DFT results

Fe3PtAs8 in P2/m, #10 by r²SCAN -> 3d orbital population per Fe atom (occupied states) 6.9, normalized first moment of the occupied Fe 3d projected density of states about EF -2.08 eV, 5d orbital population per Pt atom (occupied states) 8.7, normalized first moment of the occupied Pt 5d projected density of states about EF -4.41 eV, 4s orbital population per As atom (occupied states) 1.7, normalized first moment of the occupied As 4s projected density of states about EF -11.23 eV
Ag3SnCl8 in C222, #21 by HSE06 -> calculated VBM–CBM gap 0.00 eV
Mn2GeO4 in Pbam by r2SCAN+U -> electron m* (∥ c) 0.32 mₑ, electron effective mass me* along the b direction 0.32 mₑ, electron effective mass along a 0.34 mₑ
Er2Ni3Si5 in Ibam, #72 by r²SCAN -> interband contribution to ε2 at 3 eV 16, interband contribution to ε2 at 5 eV 11
AtI (astatine monoiodide) in Cmcm, #63 by r2SCAN+rVV10 -> energy above the convex hull 0.0 meV atom⁻¹, crystallographic density Dx 6.38 g cm⁻³, DFT+SOC formation energy -0.086 eV atom⁻¹
Rb (elemental rubidium) in I4/mmm, #139 by r²SCAN -> atomic volume 94.8 A^3/atom [observed: Rb (Im-3m): volume = 87.10 Å³/atom (5 K, diffraction)]
La2YAs2 in P4/mbm by r2SCAN+rVV10 -> nearest-neighbour Y–As distance 3.02 Å, nearest-neighbour La–As distance 3.03 Å
SrMg9Ga2 in I4_1/amd, #141 by r²SCAN -> electronic DOS at the Fermi energy 0.47 per eV per atom
CaRhCuGe2 in I-4m2, #119 by r²SCAN -> C11 154 GPa, C12 54.1 GPa, C13 79.2 GPa, C33 151 GPa, C44 48.1 GPa, C66 24.7 GPa
Hg3Tl in Pm-3m, #221 by r²SCAN -> Vzz(Tl) 0.00 ×10²¹ V/m²
ordered Hg0.5Zn0.5Te in Pmn2_1, #31 by r2SCAN with spin–orbit coupling -> hole-band spin splitting 0.00 meV, valence-band spin-splitting constant 0.52 eV Å, magnitude of the conduction-band spin splitting 0.00 meV, coefficient α of the linear-in-k spin splitting in the conduction band 0.52 eV Å
Sr2Cu4AuAs3 in P-4m2, #115 by r²SCAN -> nearest-neighbour Cu–As distance 2.39 Å, nearest-neighbour Cu–Au distance 2.54 Å, nearest-neighbour Sr–As distance 3.26 Å